Calculated properties

Task: estimate the rev-vdW-DF2 result for SnIn2Se4 in R3m (ordered, space group R3m, 30% unlike pairs).
Answer: near-Fermi-level density of states (DOS, window half-width ≈ 0.4 eV) 0.199 states/eV per atom and ΔE relative to the R-3m ordered structure (40% unlike pairs) -0.798 meV/atom

Task: estimate the r2SCAN-L result for LaNi3PtGa6 in Amm2.
Answer: near-Fermi-level density of states (DOS, window half-width ≈ 0.4 eV) 0.408 states/eV per atom

Task: estimate the HSE06 result for AlMo in C2/m.
Answer: near-Fermi-level density of states (DOS, window half-width ≈ 0.4 eV) 0.436 states/eV per atom

Task: estimate the mBEEF result for Pd5Al3 in Cmmm.
Answer: near-Fermi-level density of states (DOS, window half-width ≈ 0.4 eV) 0.307 states/eV per atom

Task: estimate the HSE06 result for La3Zr3Pd8 in R3.
Answer: near-Fermi-level density of states (DOS, window half-width ≈ 0.4 eV) 0.517 states/eV per atom

Task: estimate the r2SCAN+rVV10+SOC result for HfTa2W8 in C2/m (+1.5% uniaxial strain parallel to [001]).
Answer: near-Fermi-level density of states (DOS, window half-width ≈ 0.4 eV) 0.496 states/eV per atom

Q: What does AM05+SOC give for CrAu4 in I4/m (spins parallel)?
A: The near-Fermi-level density of states (DOS, window half-width ≈ 0.4 eV) is 0.630 states/eV per atom, the maximum local spin moment is 3.431 μ_B and the highest atom-resolved orbital moment mL in absolute value is 0.036 μ_B.
Measurements on CrAu4 (Au4X structure, I4/m) find an ordered moment of 3.2 μB (for Cr, literature magnetic measurement).

Task: estimate the r2SCAN result for Nb2MoWPt2Al10 in Fmm2.
Answer: near-Fermi-level density of states (DOS, window half-width ≈ 0.4 eV) 0.415 states/eV per atom